BaCuTiS$_{3}$ in Cmcm, no. 63
functional: DFT-HSE06
theoretical minimum vertical gap between the valence and conduction bands: 2.08 eV

BaMgCdCl$_{6}$ in P-31c, no. 163
functional: DFT-HSE06
theoretical minimum vertical gap between the valence and conduction bands: 5.85 eV
theoretical band gap including spin-orbit coupling: 5.82 eV

YCrTiO$_{6}$ in Cc, no. 9
functional: DFT-HSE06
theoretical minimum vertical gap between the valence and conduction bands: 2.35 eV

C34H20N2O8 in P-1
functional: DFT-HSE06
theoretical minimum vertical gap between the valence and conduction bands: 1.57 eV
theoretical band gap including spin-orbit coupling: 1.51 eV

RbMnInCl$_{4}$ in P2$_{1}$/m, no. 11
functional: DFT-HSE06
theoretical minimum vertical gap between the valence and conduction bands: 3.46 eV

NaPrP$_{2}$S$_{6}$ in P2$_{1}$/c, no. 14
functional: DFT-HSE06
remark: 4f levels left out
theoretical minimum vertical gap between the valence and conduction bands: 3.87 eV

CaLaB5O10 in P21/c
functional: DFT-HSE06
theoretical minimum vertical gap between the valence and conduction bands: 7.31 eV
theoretical band gap including spin-orbit coupling: 7.24 eV

Cs$_{4}$PuCl$_{7}$ in C2/m, no. 12
functional: DFT-HSE06
theoretical minimum vertical gap between the valence and conduction bands: 3.66 eV

Sr$_{3}$AsBrCl$_{2}$ in P4/mmm, no. 123
functional: DFT-HSE06
theoretical minimum vertical gap between the valence and conduction bands: 2.25 eV
theoretical band gap including spin-orbit coupling: 2.21 eV

tetragonal K₃MnH₅ in I4/mcm
functional: DFT-r2SCAN
theoretical minimum vertical gap between the valence and conduction bands: 3.02 eV

LaYO$_{2}$Te in I4mm, no. 107
functional: DFT-HSE06
theoretical minimum vertical gap between the valence and conduction bands: 3.04 eV
theoretical band gap including spin-orbit coupling: 2.20 eV
theoretical minimum direct band gap with spin-orbit coupling: 2.76 eV

K$_{2}$ZnSe$_{2}$ in Ibam, no. 72
functional: DFT-HSE06
theoretical minimum vertical gap between the valence and conduction bands: 3.30 eV
theoretical band gap including spin-orbit coupling: 3.18 eV
theoretical minimum direct band gap with spin-orbit coupling: 3.18 eV
expt.: band gap = 3.4 eV (powder, diffuse reflectance)

silver(I) periodate in I4$_{1}$/a, no. 88
functional: DFT-r2SCAN
theoretical minimum vertical gap between the valence and conduction bands: 0.75 eV
theoretical band gap including spin-orbit coupling: 0.41 eV
expt.: optical gap = 1.69 eV (powder, direct, UV-vis diffuse reflectance)

TlSnHF$_{6}$ in P1, no. 1
functional: DFT-HSE06
theoretical minimum vertical gap between the valence and conduction bands: 5.75 eV
theoretical band gap including spin-orbit coupling: 5.44 eV
theoretical minimum direct band gap with spin-orbit coupling: 5.69 eV

FrPrSe$_{4}$ in P4/nbm, no. 125
functional: DFT-HSE06
remark: 4f levels left out
theoretical minimum vertical gap between the valence and conduction bands: 1.88 eV
theoretical band gap including spin-orbit coupling: 1.37 eV
theoretical minimum direct band gap with spin-orbit coupling: 1.85 eV

EuSnSi$_{3}$O$_{9}$ in P-6c2, no. 188
functional: DFT-HSE06
theoretical minimum vertical gap between the valence and conduction bands: 2.29 eV